Calculated properties

Q: What does r²SCAN+SOC give for Sn4NiMn (P4/mmm) (remark: not the ground state)?
A: The net magnetization is 0.62 Bohr magnetons per atom.

Task: estimate the PBEsol result for SnHgCuAuTe4 (I-4) (in the unit cell of AgCuHgSnTe4).
Answer: calculated bandgap 0.00 eV

Task: estimate the PBEsol result for InRu2Pa (Fm-3m) (biaxially strained by -1.6% in the (001) plane) (remark: without LO-TO splitting).
Answer: maximum zone-center phonon frequency (no LO-TO splitting) 168 cm^-1

Task: estimate the r2SCAN result for Cd5MgS3Te3 (P3m1) (in the unit cell of MgHg5S3Te3).
Answer: avg. NN distance r_NN 2.616 angstrom and ⟨d_NN⟩ (Cd site, 4-fold coordination) 2.712 angstrom

Q: What does r2SCAN give for Na5H4F (R-3m) (biaxially strained by -1% in the (0001) plane)?
A: The calculated direct band gap is 5.031 eV.

Q: What does PBEsol+U give for tetragonal YOF (P4/nmm) (in the unit cell of PuOF)?
A: The calculated bandgap is 4.62 eV.
As measured, unstrained YOF (R-3m) has a band gap of 7.2 eV (powder).

Q: What does HSE06 give for InNbHf2 (Cmcm)?
A: The cell volume per atom is 20.7 Å³/atom.

Task: estimate the HSE06 result for Ni2BiF9 (P321).
Answer: calculated bandgap 0.00 eV

Task: estimate the HSE06 result for ZnNiY2O6 (C2/m) (remark: doubtful: it includes the strain energy of another functional's geometry).
Answer: heat of formation -2.35 eV per atom

Q: What does TASK give for Mn2HfCa3O9 (P-3m1)?
A: The orientationally averaged effective hole mass (harmonic average) is 1.297 m0 and the maximum spin magnetic moment on a single atom is 2.939 μ_B.

Task: estimate the OFR2 result for Al4Co4TaTi3 (Pmm2) (biaxially strained by -0.5% in the (001) plane).
Answer: density of electronic states g(E) within roughly 0.4 eV on either side of the Fermi level 0.971 states/eV per atom

Q: What does LDA give for ScF3 (Pm-3m)?
A: The cell volume per atom is 15.6 Å³/atom.
Experimentally, ScF3 (Pm-3m) has a volume of 16.15 Å³/atom (300 K, diffraction).